Computed values

GGA-PBEsol run on In3Al5N8 in P3m1 finished: lattice parameter a = 3.260 Å, cell parameter along the c axis = 21.33 Å, density = 5.002 g/cc, mean distance to the closest neighbouring atom = 1.940 Å, d_min(Al–first shell) = 1.872 Å, maximum first-shell bond length around aluminum = 1.964 Å
GGA-PBEsol run on stannite Ag2ZnSnTe4, -3% strain applied along the [001] axis finished: lattice parameter a = 6.314 Å, cell parameter along the c axis = 12.39 Å, density = 6.123 g/cc, mean distance to the closest neighbouring atom = 2.685 Å, d_min(Ag–first shell) = 2.708 Å, maximum first-shell bond length around silver = 2.708 Å
GGA-PBEsol run on orthorhombic Fe-Pt-Pd compound Fe2PtPd in Cmmm, #65, external pressure of 6 GPa finished: lattice parameter a = 5.314 Å, b-axis lattice constant = 7.385 Å, cell parameter along the c axis = 2.656 Å, density = 13.17 g/cc, mean distance to the closest neighbouring atom = 2.634 Å, d_min(Fe–first shell) = 2.634 Å
GGA-PBEsol run on Nb2TaGeO8 in Pmm2, at 4 GPa finished: lattice parameter a = 3.468 Å, b-axis lattice constant = 3.486 Å, cell parameter along the c axis = 10.13 Å, density = 7.694 g/cc, mean distance to the closest neighbouring atom = 2.050 Å, d_min(Nb–first shell) = 1.974 Å
GGA-PBEsol run on MnP-type nickel monosilicide, biaxial ε∥ = +0.8%, (001) plane finished: lattice parameter a = 5.122 Å, b-axis lattice constant = 3.403 Å, cell parameter along the c axis = 5.459 Å, density = 6.058 g/cc, mean distance to the closest neighbouring atom = 2.270 Å, d_min(Si–first shell) = 2.270 Å [lab value: NiSi (Pnma): a = 5.18, b = 3.34, c = 5.62 Å (diffraction, on the paper's own axes); unstrained NiSi (B31 (MnP type), Pnma): density = 5.86 g/cm³]
DFT-LDA run on hexagonal NaMgP (sodium magnesium phosphide) in P63mc, #186, biaxial ε∥ = +2.25%, (0001) plane finished: lattice parameter a = 4.340 Å, cell parameter along the c axis = 8.955 Å, density = 1.779 g/cc, mean distance to the closest neighbouring atom = 2.637 Å, d_min(Mg–first shell) = 2.531 Å, maximum first-shell bond length around magnesium = 2.531 Å
DFT-LDA run on Mo4As3P in C2, -1% biaxial strain in the (100) plane finished: lattice parameter a = 4.662 Å, b-axis lattice constant = 11.23 Å, cell parameter along the c axis = 4.588 Å, density = 8.839 g/cc, mean distance to the closest neighbouring atom = 2.456 Å, d_min(Mo–first shell) = 2.439 Å
PBE+D3(BJ) run on tetragonal MgHgCl4 (magnesium mercury chloride) in P-4m2, #115 finished: lattice parameter a = 4.026 Å, cell parameter along the c axis = 10.02 Å, density = 3.748 g/cc, mean distance to the closest neighbouring atom = 2.449 Å, d_min(Mg–first shell) = 2.368 Å, maximum first-shell bond length around magnesium = 2.368 Å
r2SCAN+D3(BJ) run on monoclinic Sb4S3Se3 in Pm, #6 finished: lattice parameter a = 11.36 Å, b-axis lattice constant = 3.912 Å, cell parameter along the c axis = 11.72 Å, density = 5.229 g/cc, mean distance to the closest neighbouring atom = 2.570 Å, interaxial angle β in the conventional cell = 91.68 °
GGA-PBE run on trigonal InGa3N4 (indium gallium nitride) in P3m1, #156, -1.6% strain applied along the [0001] axis finished: lattice parameter a = 3.317 Å, cell parameter along the c axis = 21.32 Å, density = 6.213 g/cc, mean distance to the closest neighbouring atom = 1.973 Å, d_min(Ga–first shell) = 1.932 Å, maximum first-shell bond length around gallium = 2.007 Å
GGA-PBEsol run on ScGaO3 in P63/mmc, -2% uniaxial strain along [0001] finished: lattice parameter a = 3.311 Å, cell parameter along the c axis = 11.50 Å, density = 4.949 g/cc, mean distance to the closest neighbouring atom = 1.961 Å, d_min(Sc–first shell) = 2.135 Å, maximum first-shell bond length around scandium = 2.135 Å
GGA-PBEsol run on CoFe in Imma finished: lattice parameter a = 2.784 Å, b-axis lattice constant = 3.949 Å, cell parameter along the c axis = 7.932 Å, density = 8.742 g/cc, mean distance to the closest neighbouring atom = 2.411 Å, d_min(Co–first shell) = 2.411 Å [lab value: CoFe (phase not stated): density = 8031 kg/m³, or 8.031 g/cm³]